Task: estimate the PBE result for wurtzite zinc sulfide [P63mc].
Answer: shear modulus (Hill average) 32.41 GPa, Young's modulus (Hill average) 84.05 GPa, elastic constant C11 114.7 GPa, elastic constant C12 51.08 GPa and elastic constant C13 38.65 GPa
In experiments on it, the shear modulus is 33.3 GPa (single crystal), the Young's modulus is 87.3 GPa (single crystal), the C11 is 131.2 GPa, the C12 is 66.3 GPa and the C13 is 50.9 GPa.

Task: estimate the PET-OMat-S (machine-learned potential) result for IrCoSi2 [Pmn21].
Answer: shear modulus (Hill average) 85.49 GPa and Young's modulus (Hill average) 223.9 GPa

Task: estimate the GFN1-xTB (tight binding) result for AgCl [F-43m].
Answer: shear modulus (Hill average) 5.48 GPa, Young's modulus (Hill average) 15.74 GPa, elastic constant C11 45.62 GPa, elastic constant C12 39.16 GPa and elastic constant C44 7.81 GPa
Experiment gives AgCl (Fm-3m) a Young's modulus of 20 GPa. Experiment gives AgCl (rocksalt, Fm-3m) a shear modulus of 8.1 GPa.

Q: What does PET-OMat-S (machine-learned potential) give for ordered Hf0.2Zr0.8N [I4/m]?
A: The shear modulus (Hill average) is 130.2 GPa, the Young's modulus (Hill average) is 330.9 GPa, the elastic constant C11 is 458.6 GPa, the elastic constant C12 is 145.6 GPa, the elastic constant C13 is 115.4 GPa and the elastic constant C33 is 492.0 GPa.